{"formula": "Sn2Cd5S7", "sg": "C2/m", "case": "at 2 GPa", "xc": "hybrid DFT (HSE06)", "calculated lowest direct band-gap energy E_dir [eV]": 1.299}
{"formula": "Sn3P4", "sg": "P-43m", "case": "-0.8% biaxial strain in the (111) plane", "xc": "mBJ", "calculated lowest direct band-gap energy E_dir [eV]": 1.293}
{"formula": "ordered K0.5Na0.5SrCl3", "sg": "R3", "case": "+1.5% uniaxial strain along [11-20]", "xc": "MS1", "calculated lowest direct band-gap energy E_dir [eV]": 6.180}
{"formula": "C12H6N2O2S2", "sg": "P2_1/c", "case": "at 6 GPa", "xc": "GW (G₀W₀@r2SCAN)", "calculated lowest direct band-gap energy E_dir [eV]": 1.985}
{"formula": "ordered BaSe0.4S0.4Te0.2", "sg": "Immm", "xc": "hybrid DFT (HSE06)", "calculated lowest direct band-gap energy E_dir [eV]": 2.792}
{"formula": "GaPb2BaO4F", "sg": "I4/mcm", "xc": "HLE17", "calculated lowest direct band-gap energy E_dir [eV]": 2.825}
{"formula": "rhombohedral Lu6MoO12", "sg": "R-3", "xc": "hybrid DFT (HSE06)", "calculated lowest direct band-gap energy E_dir [eV]": 3.706}
{"formula": "CdLi2GeS4", "sg": "I-42m", "xc": "hybrid DFT (HSE06)", "calculated lowest direct band-gap energy E_dir [eV]": 3.451, "expt.": "CdLi2GeS4 (Pmn21): band gap 3.1 eV (powder, diffuse reflectance)"}
{"formula": "BiK3As6Se12", "sg": "P-3", "case": "+1% uniaxial strain along [1-100]", "xc": "hybrid DFT (HSE06)", "calculated lowest direct band-gap energy E_dir [eV]": 2.127}
{"formula": "HfSnS4", "sg": "C2/m", "case": "+3% biaxial strain in the (100) plane", "xc": "MVS", "calculated lowest direct band-gap energy E_dir [eV]": 1.229}
{"formula": "GeBiSbTe4", "case": "ultrathin sheet", "xc": "optB88-vdW", "calculated lowest direct band-gap energy E_dir [eV]": 1.017}
{"formula": "ε-InSe", "case": "+3.6% uniaxial strain along [11-20]", "xc": "HSE12s", "calculated lowest direct band-gap energy E_dir [eV]": 0.984, "expt.": "unstrained InSe (P-6m2): band gap 1.31 eV (4 K, near-band-edge photoluminescence peak)"}